Q: What does HSE06 give for HgMg3S3Te (P3m1)?
A: The theoretical electronic band gap is 0.96 eV.

Task: estimate the r2SCAN result for rhombohedral CoNi₂O₆Ta (R3) (remark: doubtful: the run may have ended in a false, metastable or unconverged electronic or spin state).
Answer: theoretical electronic band gap 0.00 eV

Q: What does HSE06 give for tetragonal Ga₅RhU (P4/mmm) (+0.8% uniaxial strain along [100])?
A: The theoretical electronic band gap is 0.00 eV.

Q: What does HSE06 give for rhombohedral Sb₃Sn (R3̄m) (+2% uniaxial strain along [11-20])?
A: The theoretical electronic band gap is 0.00 eV.

Task: estimate the vdW-DF-cx result for rhombohedral Na₄P₂Zn (R3̄m) (on the lattice of Na4ZnAs2).
Answer: theoretical electronic band gap 0.80 eV

Q: What does HISS give for orthorhombic Ag₄Au₃Sr₂ (Fmmm)?
A: The theoretical electronic band gap is 0.00 eV.

Task: estimate the WC result for FeAu (R-3m) (no spin).
Answer: theoretical electronic band gap 0.00 eV

Q: What does GW (G0W0 from PBE) give for beta-InSe (+1% biaxial strain in the (0001) plane)?
A: The theoretical electronic band gap is 0.86 eV.
As measured, unstrained InSe (P63/mmc) has a band gap of 1.28 eV.

Task: estimate the HSEsol result for trigonal HfO₂ (P3₁21).
Answer: theoretical electronic band gap 6.01 eV
In the lab, HfO2 (phase not stated) shows a band gap of 6.0 eV (gate oxide).

Task: estimate the GW (G0W0 from PBE) result for trigonal AlB₅N₆ (P3m1).
Answer: theoretical electronic band gap 4.73 eV

Task: estimate the PBEsol result for monoclinic Br₂ClHRb₄ (P2/m).
Answer: theoretical electronic band gap 3.49 eV

Task: estimate the LDA result for V2GaC (P63/mmc).
Answer: theoretical electronic band gap 0.00 eV

Task: estimate the LDA result for cubic InNiSb (F4̄3m).
Answer: theoretical electronic band gap 0.00 eV

Q: What does r2SCAN give for trigonal Cs₂F₆LiRh (P3̄m1)?
A: The theoretical electronic band gap is 2.82 eV.

Q: What does sX-LDA give for Ru?
A: The theoretical electronic band gap is 0.00 eV.
Experimentally, Ru (P63/mmc) has a band gap of 0 eV (hexagonal, a metal, no gap).

Task: estimate the AM05 result for tetragonal AcInOSe₂ (P4/nmm) (on the lattice of AcInOS2).
Answer: theoretical electronic band gap 0.63 eV

Task: estimate the PBEsol+DMFT result for rhombohedral CuF₆Gd (R3̄m) (on the lattice of LaCuF6) (remark: 4f levels left out).
Answer: theoretical electronic band gap 4.62 eV

Q: What does HISS give for cubic CoTi₇ (Im3̄m)?
A: The theoretical electronic band gap is 0.00 eV.

Task: estimate the HSE12s result for cubic GeMg₄O₈Si (F4̄3m) (+1.5% biaxial strain in the (001) plane, other dimensions held).
Answer: theoretical electronic band gap 6.11 eV

Q: What does HSE06 give for tetragonal N₃Ti₄ (I4/mmm)?
A: The theoretical electronic band gap is 0.00 eV.

Task: estimate the mBEEF result for LiIr2NaO6 (R3).
Answer: theoretical electronic band gap 0.00 eV

Task: estimate the mBEEF result for cubic AuMgY₂ (Fm3̄m).
Answer: theoretical electronic band gap 0.00 eV

Q: What does r2SCAN give for MgZr6Al (Cmmm) (Cmmm order)?
A: The theoretical electronic band gap is 0.00 eV.

Task: estimate the HSE06 result for Cu2CoSnS4 (Fmm2).
Answer: theoretical electronic band gap 1.09 eV